Calculated properties

Calculations on WPt4Pd (space group Pmmm) with r2SCAN+rVV10 yield a volume per atom of 15.0 Å³/atom. Calculations on Y2ZrAl6 (space group P6/mmm) with DFT-PBEsol yield a volume per atom of 19.4 Å³/atom. With DFT (LDA), we obtain for orthorhombic ordered Ga0.75Al0.25P0.25As0.75 (space group Pmm2, No. 25) (+1.5% biaxial strain in the (001) plane) a volume per atom of 22.1 Å³/atom. Calculations on Cs2LiAuF6 (space group I4/mmm) with r2SCAN+D3(BJ) yield a volume per atom of 17.1 Å³/atom. Calculations on orthorhombic SiC (space group Imm2, No. 44) (+0.8% biaxial strain in the (100) plane) with DFT-PBEsol yield a volume per atom of 11.0 Å³/atom. In the lab, unstrained SiC (24-layer polytype, R3m) shows a volume of 10.37 Å³/atom (diffraction). With DFT-r2SCAN, we obtain for cubic barium arsenide (Ba4As) (space group Pm-3m, No. 221) a volume per atom of 56.6 Å³/atom. With DFT-HSE06, we obtain for monoclinic Cu2GeSeTe2 (space group Cm, No. 8) a volume per atom of 25.3 Å³/atom. Calculations on orthorhombic copper oxide (Cu2O3) (space group Fdd2, No. 43) with DFT-r2SCAN yield a volume per atom of 9.8 Å³/atom. Calculations on triclinic SnCdCuAgSeS3 (space group P1, No. 1) (-3% biaxial strain in the (010) plane) with DFT (LDA) yield a volume per atom of 21.9 Å³/atom. Calculations on orthorhombic tantalum phosphide (Ta3P5) (space group Cmcm, No. 63) (+1.5% biaxial strain in the (010) plane) with PET-MAD-S 1.6 (machine-learned potential) yield a volume per atom of 19.2 Å³/atom. Calculations on La2NiP2 (space group I4/mmm) (-1.5% biaxial strain in the (100) plane) with DFT-PBEsol yield a volume per atom of 23.2 Å³/atom. Calculations on monoclinic cadmium tin bromide (CdSn2Br6) (space group C2/m, No. 12) with DFT (LDA) yield a volume per atom of 28.2 Å³/atom. Calculations on CoCu2Sn2 (space group P-6m2) with DFT-PBEsol yield a volume per atom of 15.8 Å³/atom. With DFT-HSE06, we obtain for rhombohedral ordered Hg0.25Cd0.75Se0.25Te0.75 (space group R3m, No. 160) a volume per atom of 33.8 Å³/atom. With DFT-HSE06, we obtain for Cs2ThBr5I (space group I4mm) (-0.8% uniaxial strain along [100]) a volume per atom of 43.9 Å³/atom. Calculations on ZrSiC2 (space group P3m1) with DFT-r2SCAN yield a volume per atom of 13.4 Å³/atom.